Formula & Space group & System & Method & Remark & Result & experimental value \\
\hline
Ge2SiN4 & Pm & O replacing N (O_N) (site 1 of 8), 1 in 16 & DFT-HSE06 & - & theoretical widest gap in the density of states around EF 2.705 eV; theoretical HOMO-LUMO gap 0.783 eV; total spin magnetic moment of the cell 0.981 μ_B; maximum site-projected spin moment 0.302 μ_B & - \\
Si & - & neutral Li interstitial (Li_i), 32-atom cell & PW91 & - & theoretical widest gap in the density of states around EF 0.580 eV; theoretical HOMO-LUMO gap 0.000 eV & undoped Si (diamond, Fd-3m): band gap = 1.11 eV (298 K) \\
MgZnO2 & P3m1 & - & DFT-r2SCAN & - & theoretical widest gap in the density of states around EF 1.923 eV; theoretical HOMO-LUMO gap 1.923 eV & Mg0.5Zn0.5O (alloy): band gap = 4.5 eV (film, metastable solid solution) \\
Hf3ZrO8 & Amm2 & neutral O vacancy (V_O) (site 6 of 6), 24-atom cell & DFT-HSE06 & - & theoretical widest gap in the density of states around EF 3.424 eV; theoretical HOMO-LUMO gap 2.227 eV & - \\
Pb2ZrTiO6 & P4mm & - & DFT-HSE06 & - & theoretical widest gap in the density of states around EF 3.496 eV; theoretical HOMO-LUMO gap 3.496 eV & - \\
Si2GeO6 & C2 & Al replacing Ge (Al_Ge), 1 in 4 & DFT-r2SCAN & - & theoretical widest gap in the density of states around EF 5.326 eV; theoretical HOMO-LUMO gap 0.095 eV & - \\
Al3GaO6 & Cm & H substituting for O (site 3 of 6), 1 in 24 & DFT-PBE & - & theoretical widest gap in the density of states around EF 3.925 eV; theoretical HOMO-LUMO gap 0.000 eV & Al3GaO6 (alloy, R-3c): band gap = 7.88 eV (film, XPS energy-loss onset) \\
GaAl5P3As3 & P3m1 & S replacing P (S_P) (site 1 of 3), 1 in 9 & B3LYP & - & theoretical widest gap in the density of states around EF 1.746 eV; theoretical HOMO-LUMO gap 0.000 eV & - \\
PbB2SnO6 & R-3 & - & DFT-PBE & - & theoretical widest gap in the density of states around EF 3.285 eV; theoretical HOMO-LUMO gap 3.285 eV & - \\
Mg2Cd4ZnHgTe8 & Imm2 & neutral antisite Zn on the Mg sublattice (Zn_Mg) (site 1 of 2), 32-atom cell & HSE06@PBE & - & theoretical widest gap in the density of states around EF 1.312 eV; theoretical HOMO-LUMO gap 1.312 eV & - \\
CdHgCa2S4 & P3m1 & - & PBE0@PBE & - & theoretical widest gap in the density of states around EF 2.414 eV; theoretical HOMO-LUMO gap 2.414 eV & - \\
MgPbSeTe & R3m & - & DFT-PBE & - & theoretical widest gap in the density of states around EF 0.535 eV; theoretical HOMO-LUMO gap 0.535 eV & - \\
Ge2SSe & Pmn2_1 & N replacing S (N_S), 1 in 8 & rev-vdW-DF2 & - & theoretical widest gap in the density of states around EF 0.964 eV; theoretical HOMO-LUMO gap 0.000 eV & undoped Ge2SSe (alloy, Pnma): band gap = 1.38 eV (polarised absorption and photoreflectance) \\
beta-Si3N4 & - & Sb replacing Si (Sb_Si), 1 in 12 & DFT-HSE06 & - & theoretical widest gap in the density of states around EF 2.790 eV; theoretical HOMO-LUMO gap 0.000 eV & undoped Si3N4 (amorphous): band gap = 5.0 eV (approximate value) \\
BaPbSn2F8 & - & neutral F vacancy (V_F) (site 4 of 4) in a sheet, 24-atom cell & HSE03 & - & theoretical widest gap in the density of states around EF 2.808 eV; theoretical HOMO-LUMO gap 1.770 eV; total spin magnetic moment of the cell 1 μ_B; maximum site-projected spin moment 0.478 μ_B & - \\
InAl2As2P & P3m1 & - & r2SCANh & - & theoretical widest gap in the density of states around EF 2.387 eV; theoretical HOMO-LUMO gap 2.387 eV & - \\
In3Ga2AlP6 & Cm & Pb replacing Ga (Pb_Ga) (site 2 of 2), 1 in 6 & DFT-r2SCAN & doubtful & theoretical widest gap in the density of states around EF 0.555 eV & - \\
InGa3Se2S2 & P3m1 & neutral antisite S on the Se sublattice (S_Se) (site 1 of 2), 32-atom cell & DFT (LDA) & - & theoretical widest gap in the density of states around EF 0.756 eV; theoretical HOMO-LUMO gap 0.756 eV & - \\
HfZr3O8 & Amm2 & neutral Hf-on-Zr antisite (site 2 of 2), 24-atom cell & r2SCAN+rVV10 & - & theoretical widest gap in the density of states around EF 4.744 eV; theoretical HOMO-LUMO gap 4.744 eV & - \\
ScInN2 & R-3m & under +1.2% of biaxial strain in the (0001) plane ({111} on the underlying cubic axes) & DFT-PBEsol & - & theoretical widest gap in the density of states around EF 1.910 eV; theoretical HOMO-LUMO gap 1.910 eV & - \\
SnSi7C8 & Cm & In substituting for Si (site 5 of 7), 1 in 14 & r2SCANh & - & theoretical widest gap in the density of states around EF 2.376 eV; theoretical HOMO-LUMO gap 0.000 eV & - \\
Hf2ZrTiO8 & I-4 & neutral Ti vacancy (V_Ti), 48-atom cell & DFT-PBEsol & - & theoretical widest gap in the density of states around EF 2.761 eV; theoretical HOMO-LUMO gap 0.089 eV & - \\
NaBaPdH3 & P63/mmc & Sr substituting for Na, 1 in 6 & DFT-PBE & - & theoretical widest gap in the density of states around EF 1.037 eV; theoretical HOMO-LUMO gap 0.000 eV & - \\
Al4PAs3 & Amm2 & - & r2SCAN+D3(BJ) & - & theoretical widest gap in the density of states around EF 1.647 eV; theoretical HOMO-LUMO gap 1.647 eV & - \\
Mg2SnSiN4 & I-4 & under +3% of biaxial strain in the (001) plane & rSCAN & - & theoretical widest gap in the density of states around EF 2.533 eV; theoretical HOMO-LUMO gap 2.533 eV & - \\
HfSSe & - & neutral Hf vacancy (V_Hf) (next to 1 S and 5 Se) in a sheet, 27-atom cell & DFT-PBE & - & theoretical widest gap in the density of states around EF 1.310 eV; theoretical HOMO-LUMO gap 1.310 eV & - \\
WMo3Se8 & P-6m2 & Sc replacing Mo (Sc_Mo) (site 2 of 2), 1 in 9 & PBE+D3(BJ) & - & theoretical widest gap in the density of states around EF 0.311 eV; theoretical HOMO-LUMO gap 0.000 eV & - \\
zinc-blende AlP & F-43m & neutral Cu interstitial, 54-atom cell & DFT (LDA) & - & theoretical widest gap in the density of states around EF 1.385 eV; theoretical HOMO-LUMO gap 0.000 eV & undoped AlP (zincblende, F-43m): band gap = 2.45 eV (298 K, indirect) \\
Ge3N4 & I-43d & - & DFT-HSE06 & - & theoretical widest gap in the density of states around EF 3.466 eV; theoretical HOMO-LUMO gap 3.466 eV & - \\
Cs2IBr & I4/mmm & under -0.8% of biaxial strain in the (001) plane & HSE06@PBE & - & theoretical widest gap in the density of states around EF 5.324 eV; theoretical HOMO-LUMO gap 5.324 eV & - \\
YSc4Al2N7 & Cm & - & mBJ & - & theoretical widest gap in the density of states around EF 1.378 eV; theoretical HOMO-LUMO gap 1.378 eV & - \\
2H-SiC & - & As replacing C (As_C), 1 in 18 & DFT-r2SCAN & - & theoretical widest gap in the density of states around EF 2.380 eV; theoretical HOMO-LUMO gap 0.000 eV & undoped SiC (2H, P63mc): band gap = 3.2 eV \\